| compound | space group | case | theory | remark | result | experimental value |
|---|---|---|---|---|---|---|
| Ta2Nb2FePt intermetallic | Cmmm, no. 65 | (2,2) superlattice | GGA-PBEsol | - | energy of formation -0.27 eV/atom | - |
| AlGaS2Te | Imm2, no. 44 | (1,1) superlattice | TASK | - | mean electron mass 0.46 m_e | - |
| Co3Pt | I4/mmm | - | DFT-LDA | - | calculated band gap 0.00 eV | - |
| Sb2SSe2 | - | sheet | HSE03 | - | ionization energy 5.68 eV | - |
| USb2O6 | C2/m, no. 12 | - | vdW-DF-cx | doubtful: it includes the strain energy of another functional's geometry | energy of formation -2.22 eV/atom | - |
| LaAu4Ag intermetallic | F-43m, no. 216 | - | HSE | - | density of states within about 0.4 eV of the Fermi level 0.454 states/eV per atom | - |
| SrLaCuSTe2 | Cmcm, no. 63 | - | GGA-PBEsol | - | hole mass (harmonic mean over directions) 0.441 m_e | - |
| AgAu6In intermetallic | P-6m2, no. 187 | - | r²SCAN+D3(BJ) | doubtful: the k-mesh, or the interpolation on it, may be too coarse | density of states within about 0.4 eV of the Fermi level 0.255 states/eV per atom | - |
| ordered InAs0.5P0.5 | P4/mmm, no. 123 | (1,1) superlattice | GGA-PBEsol | - | energy of formation -0.03 eV/atom | - |
| MoWBC2 | Imm2, no. 44 | (3,3) superlattice | r²SCAN | doubtful: the cells may differ in a second way, such as a distortion that only some of them made, so their differences needn't come from the stated change | mean distance from W to its 8 nearest neighbours 2.306 Å; mean distance from Mo to its 8 nearest neighbours 2.313 Å | - |
| Y2Co3RuSi4 (yttrium cobalt ruthenium silicide) | P-4m2, no. 115 | - | PET-OMat-S (machine-learned potential) | - | energy of formation -0.84 eV/atom | - |
| 2H-SiC | - | - | MACE-MPA-0 (machine-learned potential) | - | volume 10.6 Å³/atom | volume = 10.34 Å³/atom (diffraction) |
| ordered AlAs0.5P0.5 | P-6m2, no. 187 | (1,1) superlattice | OFR2 | - | energy of formation -0.34 eV/atom | - |
| Ti8CoIr | P4/m | 1 + 1 superlattice | r²SCAN | - | density of states within about 0.4 eV of the Fermi level 1.153 states/eV per atom | - |
| Ni2AsSe2 | - | sheet | PBEsol+DMFT | - | largest lasting moment of a d shell in the paramagnet 0.064 μB; largest instantaneous moment of a d shell 1.041 μB; mass enhancement of the quasiparticles 1.165 | - |
| NbCu2Al intermetallic | P4/mmm, no. 123 | - | MACE-MPA-0 (machine-learned potential) | - | elastic constant C44 103.5 GPa; highest zone-centre vibration of the computed cell 269.7 cm⁻¹; Poisson's ratio (Hill average) 0.315; longitudinal speed of sound in a polycrystal 5.529 km/s; transverse speed of sound in a polycrystal 2.876 km/s; elastic Debye temperature 398.7 K | - |
| YLuBi2O8 (yttrium lutetium bismuth oxide) | P-1, no. 2 | (2,2) superlattice | GGA-PBEsol | - | mean electron mass 0.28 m_e | - |
| Cu2PdAuSn2 intermetallic | P4/nmm, no. 129 | (2,2) superlattice | r²SCAN | - | volume 17.3 Å³/atom | - |
| NbRu3 | P63/mmc | - | GGA-PBEsol | - | volume 14.3 Å³/atom | - |
| ordered Rb0.5K0.5CuC2 | Pmmm, no. 47 | (2,2) superlattice | PET-OMat-S (machine-learned potential) | - | volume 24.3 Å³/atom | - |
| Cu3Ag3Sn2 intermetallic | Pmm2, no. 25 | (1,1) superlattice | GGA-PBEsol | - | energy of formation 0.04 eV/atom | - |
| SrSbO2Br | P21/m | - | optB88-vdW | - | hole mass (harmonic mean over directions) 1.035 m_e | - |
| Mn6CoNi intermetallic | P-6m2, no. 187 | (1,1) superlattice | BEEF-vdW | doubtful: it includes the strain energy of another functional's geometry | energy of formation 0.08 eV/atom | - |
| SnPbTe2 | P-3m1 | 1 + 1 superlattice | r²SCAN | - | density 7.044 g/cm³; mean distance to the nearest neighbour 3.235 Å; lattice constant a 4.475 Å; lattice constant c 7.899 Å; mean distance from Pb to its 6 nearest neighbours 3.286 Å; mean distance from Sn to its 6 nearest neighbours 3.218 Å | - |
| Ta5V5Cu2 intermetallic | Pmmm, no. 47 | (1,1) superlattice | r²SCAN | - | density of states within about 0.4 eV of the Fermi level 1.183 states/eV per atom | - |
| IrPtAl2 intermetallic | P-3m1, no. 164 | (3,3) superlattice | v2-sregTM | - | density of states within about 0.4 eV of the Fermi level 0.309 states/eV per atom | - |
| TaNb2Si2 | P4/mbm | - | r²SCAN | - | calculated band gap 0.00 eV | - |
| ordered Ta2Mo0.5W0.5Fe | P4/mmm, no. 123 | (2,2) superlattice | DFT-LDA | - | density of states within about 0.4 eV of the Fermi level 0.745 states/eV per atom; spin polarisation near the Fermi level 10.48 %; orbital moment of the most magnetic element 0.047 μB | - |
| YSeS | Pmmn, no. 59 | (2,2) superlattice | GGA-PBEsol | - | onset of strong absorption (10 per μm) 2.510 eV; reflectance at 589 nm 29.01 %; refractive index at 589 nm 3.291; extinction coefficient at 589 nm 0.364; refractive index at 193 nm 1.967; extinction coefficient at 193 nm 2.125 | - |
| ordered Sr0.5Ca0.5AgAs0.5P0.5 | P-3m1, no. 164 | (2,2) superlattice | GGA-PBEsol | - | shear modulus (Hill average) 35.84 GPa; Young's modulus (Hill average) 90.19 GPa; elastic constant C11 144.7 GPa; elastic constant C12 61.54 GPa; elastic constant C13 30.40 GPa; elastic constant C33 72.21 GPa | - |
| Ca2Mn2SbAsH2 | P21/m, no. 11 | (2,2) superlattice | SevenNet-l3i5 (machine-learned potential) | not the ground state | shear modulus (Hill average) 15.04 GPa; Young's modulus (Hill average) 37.96 GPa; Poisson's ratio (Hill average) 0.262; longitudinal speed of sound in a polycrystal 3.238 km/s; transverse speed of sound in a polycrystal 1.839 km/s; elastic Debye temperature 231.7 K | - |
| YPt2B2C | I4/mmm | - | r²SCAN+rVV10 | - | density of states within about 0.4 eV of the Fermi level 0.302 states/eV per atom | - |